Formula & Symmetry & System & Method & Remark & Result & observed \\
\hline
cubic zirconium(IV) oxide & - & - & DFT (PBEsol) & - & lowest ω$_{opt}$(Γ) (< 0 if imaginary) 247.4 cm⁻¹ & - \\
InAl$_2$AsSb$_2$ & No. 8 & - & DFT (PBEsol) & - & compression modulus 54 GPa & - \\
beta′-TaRu & - & +2% isotropic strain within the (110) plane & revTPSS & - & near-Fermi-level density of states (DOS, window half-width ≈ 0.2 eV) 0.987 states/eV per atom; Fermi-surface average of v$_F$ 4.998 10⁵ m/s; strain energy E$_s$ 11.32 meV per atom; mean in-plane stress σ$_∥$ (positive = tensile) 5.862 GPa & - \\
PbGe$_5$ & No. 12 & -1.5% [100] uniaxial strain & WC & doubtful & strain energy E$_s$ 1.493 meV per atom & - \\
Co3PdMn2 & P3m1 & +6.75% shear strain between [0001] and [11-20] & DFT (PBEsol) & - & net spin moment 0.89 μB/atom & - \\
PbSi4C4Sn & P3m1 & +0.8% biaxial strain in the (0001) plane & rev-vdW-DF2 & - & volume 15.2 A^3/atom & - \\
kagome LuMn6Sn6 & P6/mmm & - & r2SCAN meta-GGA & - & near-Fermi-level density of states (DOS, window half-width ≈ 0.4 eV) 0.528 states/eV per atom; spin polarization near the Fermi level -13.39 %; largest on-site spin moment 2.623 μ_B & ordered moment 2.15 μB (for Mn, 2 K, neutron diffraction) \\
GaB$_2$N$_3$ & No. 12 & - & DFT-LDA & doubtful & orientationally averaged effective hole mass (harmonic average) 0.811 mₑ & - \\
PAsO4 & Pnma & -2.4% biaxial strain in the (001) plane & r2SCAN+rVV10 & - & calculated band gap E$_g$ 5.42 eV & - \\
GaInAsBi & No. 160 & - & PBEsol+D3(BJ) & - & lowest ω$_{opt}$(Γ) (< 0 if imaginary) 30.33 cm⁻¹ & - \\
MnFeCoPd & P4mm & - & DFT (PBEsol) & - & volume 12.1 A^3/atom & - \\
RuCoPtAl3 & P4mm & - & DFT (PBE) & - & volume 13.3 A^3/atom & - \\
lead zirconate titanate 50/50 & No. 123 & - & rSCAN & doubtful: it includes the strain energy of another functional's geometry & heat of formation -2.63 eV/atom & - \\
CuAu-ordered InGaSb2 & P-4m2 & - & r2SCAN meta-GGA & - & volume 32.0 A^3/atom & - \\
lithium scandium tetrafluoride & No. 166 & at p = 1.5 GPa & DFT-LDA & - & volume 10.2 A^3/atom & - \\
In$_4$Sb$_3$P & No. 215 & +1.5% [110] uniaxial strain & B3LYP+D3(BJ)-ATM & - & calculated minimum direct energy gap 0.645 eV & - \\
Cu$_6$AlGe & No. 25 & at the lattice parameters of Cu$_6$AlSn & DFT (PBEsol) & - & avg. NN distance r$_{NN}$ 2.606 angstrom; average distance from the Ge site to its 12 nearest neighbors 2.636 angstrom & - \\
Ba$_3$HfTi$_2$O$_9$ & No. 38 & - & TPSS & - & volume 13.6 A^3/atom & - \\
Mg$_2$HgS$_3$ & No. 156 & at the lattice parameters of Cd$_2$HgS$_3$ & DFT (PBEsol) & - & avg. NN distance r$_{NN}$ 2.517 angstrom; average distance from the Mg site to its 4 nearest neighbors 2.510 angstrom & - \\
LiAg$_3$ & No. 139 & - & r2SCAN meta-GGA & - & volume 16.5 A^3/atom & - \\
SnPbF$_8$ & - & nanosheet & HSEsol & - & calculated band gap E$_g$ 4.49 eV & - \\
BST 50/50 & No. 44 & - & DFT (PBEsol) & - & effective mass of electrons 0.62 mₑ & - \\
In5PAs4 & Cm & -4.5% biaxial strain in the (001) plane & GFN1-xTB (tight binding) & - & volume 26.7 A^3/atom & - \\
Hf$_2$CN & No. 166 & - & DFT (PBEsol) & - & near-Fermi-level density of states (DOS, window half-width ≈ 0.2 eV) 0.223 states/eV per atom; Fermi-surface average of v$_F$ 9.220 10⁵ m/s & - \\